{"compound": "fluorite-type radium fluoride", "experiment": "volume 21.52 Å³/atom (diffraction)", "method": "r2SCAN+U", "V/N [A^3/atom]": 21.8}
{"compound": "sulvanite Cu3NbS4", "space_group": "P-43m", "method": "a learned potential, Reuss's bound at 300 K, on a structure that the potential relaxed and DFT didn't", "Reuss bulk modulus at room temperature from a machine-learning interatomic potential [GPa]": 39.2}